Within evGW0@r2SCAN, ordered Mg0.25Hg0.75S in R3m is found to have a calculated band gap of 0.79 eV.
C22H12S4 in P-1 was studied in DD-RSH-CAM+SOC, where its calculated band gap equals 2.99 eV.
Within hybrid DFT (HSE06), tin(II) chloride in Pnma (in the unit cell of SnBr2) is found to have a calculated band gap of 3.67 eV. Measurements on unstrained SnCl2 (Pnma) find a band gap of 3.9 eV (300 K, diffuse reflectance).
Ge3Cl2Br4 in P-3m1 ((0001) biaxial strain, ε = +3.6%) was studied in B3PW91, where its calculated band gap equals 3.32 eV.
Within hybrid DFT (HSE06), GaInAg2O4 in P-3m1 is found to have a calculated band gap of 1.77 eV.
C2H4S2 in Pna21 was studied in r2SCAN+D3(BJ), where its calculated band gap equals 2.19 eV.
Within hybrid DFT (HSE06), AlFe2Cr in P4/mmm is found to have a calculated band gap of 0.00 eV.
Within evGW@r2SCAN, HfCd4SiO8 in P2/m is found to have a calculated band gap of 2.91 eV.